huntite-type TbGa3(BO3)4 | r2SCAN | density 5.22 g/cm³ | energy above competing phases 7 meV/atom
D019 YAl3 (P63/mmc), (10-11) surface | r2SCAN | surface energy 1.38 J/m2
α-RbN3 | r2SCANh | electronic permittivity 2.42 | lowest optical vibration at Γ 69 cm⁻¹ | highest vibration at Γ, with the longitudinal shift 2189 cm⁻¹
CsNO2 (P3_121, no. 152) | rev-vdW-DF2 | net moment 0.00 μB/atom
Sc5Se6 (C2/m, no. 12) | r2SCAN | phonon-limited resistivity at 300 K along the best direction in r2SCAN, with any correction for spin-orbit coupling 30.12 μΩ cm
Sr2RuTaO6 (C2/m) | r2SCAN | volume 12.6 Å³/atom
Ca3WO6 (R-3, no. 148) | HSE06 | calculated least direct gap 4.90 eV
ilmenite-type NaNbO3 | a model fitted to full electron-phonon transport (PBEsol, on bands fitted to HSE06's) | best power factor with holes, as a mean over directions, by a model fitted to full matrix elements 9.8 μW/(cm K²)
Hf4Fe2In5 (Pbam, no. 55) | r2SCAN | volume 19.8 Å³/atom
CaCdO2 (P4/mmm, no. 123) | r2SCAN | energy of formation -2.25 eV/atom
Ca2ZnO3 (Cmc21) | G0W0 with the Bethe-Salpeter equation (from r2SCAN) | energy of the lowest direct exciton by G0W0 and the Bethe-Salpeter equation 4.37 eV | calculated binding energy of the exciton that the optical gap counts 0.42 eV
Sr2Mn(OH)6 (P2_1/c, no. 14) | r2SCAN+U | volume 9.9 Å³/atom; vs measured: volume 9.65 Å³/atom (298 K, diffraction)
rhombohedral YOF | HSE06 | calculated band gap 6.66 eV; vs measured: band gap 7.2 eV (powder)
Ca2Ru3O8 (C2/m, no. 12) | r2SCAN | density 5.11 g/cm³ | energy above competing phases 35 meV/atom | cohesive energy 5.36 eV/atom
(015)-oriented FeIr2 surface (Immm, no. 71) | r2SCAN | surface energy 2.36 J/m2
In2TeS4 (I4/m, no. 87) | r2SCAN+rVV10 | energy of formation -0.50 eV/atom